DFT results

Calculations on Li3AsO4 [Pmn21] (-1.2% uniaxial strain along [001]) with optB88-vdW (remark: doubtful) yield a harmonic mean of the directional hole effective masses of 2.889 m_0.

With PBEsol, we obtain for Co1 Fe4 [Fmmm] a spin polarisation of the electronic states near the Fermi level of 8.09 % and a maximum site-projected spin moment of 2.388 Bohr magnetons.

With r2SCAN, we obtain for Ag2 Al2 Cu1 [I4/mmm] (remark: doubtful: it includes the strain energy of another functional's geometry) an enthalpy of formation of -0.11 eV atom⁻¹.

Calculations on SeI2 [P42/mnm] with rev-vdW-DF2 yield a single-crystal elastic constant C44 of -0.67 GPa.

Calculations on Ba1 P2 Pd2 [P4/mmm] (P = 1 GPa) with CHGNet 0.3.0 (machine-learned potential) yield an average volume per atom of 21.2 Å³ per atom.

Calculations on ordered Mg0.5Cd0.25Zn0.25Se [C2/m] with PBEsol yield a mean distance d_avg of the 6 nearest atoms from the Se site of 2.733 Å.

Calculations on Ca2 In1 [Pnma] with PW91 yield a D(E) averaged from about 0.4 eV below to about 0.4 eV above E_F of 0.784 states/eV per atom.

With PBEsol, we obtain for Hf1 O5 Sc2 [Cmc21] (-2.4% uniaxial deformation along [100]) a maximum first-shell bond length around oxygen of 2.285 Å and a mean transverse strain ε_trans of 0.783 %.

Calculations on ordered CsPbCl1.5Br1.5 [P-4m2] ((001)-plane biaxial strain: +2%, cell clamped out of plane) with PBEsol yield an average nearest-neighbor distance ⟨d_NN⟩ of 3.121 Å, a shortest Cs–neighbor distance in the first coordination shell of 4.020 Å and a maximum first-shell bond length around cesium of 4.191 Å.

When SrTiO3 (Pm-3m) at ambient pressure is measured, the volume is 11.91 Å³/atom (diffraction). With PW91, we obtain for cubic SrTiO3 [Pm-3m] (at 7.5 GPa) an average volume per atom of 11.7 Å³ per atom.

With MS2, we obtain for Hg2TeS [R-3m] a D(E) averaged from about 0.2 eV below to about 0.2 eV above E_F of 0.499 states/eV per atom and an average band velocity magnitude at E_F of 5.861 10⁵ m/s.

Calculations on Ag1 Cu1 Sn2 [Pnnm] with LDA yield a D(E) averaged from about 0.2 eV below to about 0.2 eV above E_F of 0.350 states/eV per atom.